With DFT-PBE, we obtain for CsLaSb2O7 in P4/mmm a formation energy of -1.92 eV/atom.
Calculations on a sheet of ScSb3Se2Te4 (+2.4% uniaxial strain in its plane, at right angles to a shortest lattice vector) with DFT-PBE (remark: doubtful) yield an ionization energy of 4.90 eV.
With HSE06@PBE, we obtain for Pt2BaS3 in P41212 (+1.6% biaxial strain in the (001) plane, other dimensions held) a calculated smallest direct gap of 2.194 eV.
With GW (G₀W₀@PBEsol), we obtain for Li9P2N in R-3m (+3% biaxial strain in the (10-10) plane) a calculated band gap of 1.75 eV.
With HSE06@PBE, we obtain for Mo3WS8 in Pmm2 (+1% biaxial strain in the (010) plane) a calculated band gap of 1.26 eV.
Calculations on WMoO6 in P21 (+1.12% shear strain between [100] and [010]) with DFT-PBEsol yield a calculated band gap of 1.30 eV.
Calculations on Pt2Mo-type Ni2Mo with PET-OMat-S (machine-learned potential) yield a volume of 12.3 Å³/atom.
Calculations on W2MoS3Se3 in Cm with PBE+D3(BJ) yield a volume of 18.6 Å³/atom.
With SevenNet-0 (machine-learned potential), we obtain for AlB3N2As2 in P3m1 a lowest optical phonon at the zone centre (negative if imaginary) of 81.49 cm⁻¹.
With DFT-PBE, we obtain for CdZnSn2O6 in R3 (+2.4% shear strain between [0001] and [11-20]) a calculated smallest direct gap of 1.172 eV.
Calculations on Sn2AlLiO6 in R3 with DFT-PBEsol yield a volume of 10.6 Å³/atom.
Calculations on MgGeN2 in P21/c (-1% biaxial strain in the (010) plane) with DFT-PBE yield a volume of 12.9 Å³/atom.
Calculations on Sr2SnS4 in Ama2 (+1.2% biaxial strain in the (010) plane) with MACE-MPA-0 (machine-learned potential) yield an energy relative to the unstrained cell of 1.774 meV/atom and a mean in-plane stress, positive in tension of 0.840 GPa.
Calculations on LiNO3 in R-3c with DFT-PBEsol yield a static dielectric constant of 7.0.
With DFT-PBE, we obtain for CdPbCs2Br6 in P4/mmm a hole mass (harmonic mean over directions) of 0.214 m_e.
With LAK, we obtain for HfSi4C4Sn in R3m a density of states within about 0.2 eV of the Fermi level of 0.223 states/eV per atom.
With DFT-PBEsol, we obtain for Mg4As2O9 in P-3 a calculated band gap of 1.45 eV.
Experiment gives NaBr (Fm-3m) an electronic permittivity of 2.6 and a refractive index of 1.616 (at 2000 nm). With PBE+D3(BJ), we obtain for rock-salt NaBr in Fm-3m a mean electronic relative permittivity of 2.909, a long-wavelength refractive index (mean over directions) of 1.706 and a birefringence (extraordinary less ordinary index) of 0.000.
Calculations on α-Fe2O3 with DFT-r2SCAN (remark: doubtful: the run may have ended in a false, metastable or unconverged electronic or spin state) yield a mean electron effective mass of 3.16 m_e.
Calculations on GeZrO3 in I4/m with HSE06@PBE yield a calculated smallest direct gap of 3.040 eV.
Experimentally, Ti3Bi4O12 (Fmmm) has a volume of 12.97 Å³/atom (diffraction). With PET-MAD-S 1.6 (machine-learned potential), we obtain for Ti3Bi4O12 in C2/m a volume of 12.9 Å³/atom.
Calculations on Hf4ScN5 in I4/m (-1% uniaxial strain along [110]) with DFT-PBEsol yield a density of states within about 0.2 eV of the Fermi level of 0.254 states/eV per atom, an energy relative to the unstrained cell of 1.646 meV/atom and a uniaxial stress, positive in tension of -4.723 GPa.
With DFT-PBEsol, we obtain for Al3YIn2N6 in Cm (+0.5% biaxial strain in the (001) plane) a volume of 13.2 Å³/atom.
In the lab, HfSi (Pnma) shows a volume of 16.97 Å³/atom (diffraction). Calculations on FeB-type HfSi in Pnma with DFT-PBEsol yield a volume of 16.7 Å³/atom.
Calculations on a two-dimensional (2D) nanosheet of WNbS2Se2 with DFT-PBE yield a density of states within about 0.2 eV of the Fermi level of 0.549 states/eV per atom.
With MACE-MPA-0+D3(BJ) (machine-learned potential), we obtain for Zn5PbS6 in P3m1 (remark: without LO-TO splitting) a highest zone-center phonon frequency of 342 cm-1.
In the lab, TiCaO3 (Pnma) shows a band gap of 3.4 eV (ceramic, approximate). Calculations on TiCaO3 in Amm2 with AM05 yield a calculated band gap of 2.16 eV.
With DFT-PBE, we obtain for W2Mo2Ge3Si5 in Pm (+3% uniaxial strain along [010]) (remark: doubtful: the average over energy may be far from the value at the Fermi level itself, and can even change the other way) a density of states within about 0.4 eV of the Fermi level of 0.164 states/eV per atom.
With HSE06+D3(BJ), we obtain for Si2Bi3PO14 in P1 a calculated smallest direct gap of 1.710 eV.
Calculations on Ni4Pd2PtMn in P4mm with PET-OMat-S (machine-learned potential) yield a shear modulus (Hill average) of 74.44 GPa, a Young's modulus (Hill average) of 194.1 GPa, an elastic constant C11 of 232.2 GPa, an elastic constant C12 of 137.3 GPa, an elastic constant C13 of 133.1 GPa and an elastic constant C33 of 215.5 GPa.
Calculations on Sn2GeSi in I212121 with DFT-PBEsol yield a volume of 27.5 Å³/atom.
With optB86b-vdW, we obtain for ZnHgSTe in R3m a density of states within about 0.2 eV of the Fermi level of 0.063 states/eV per atom.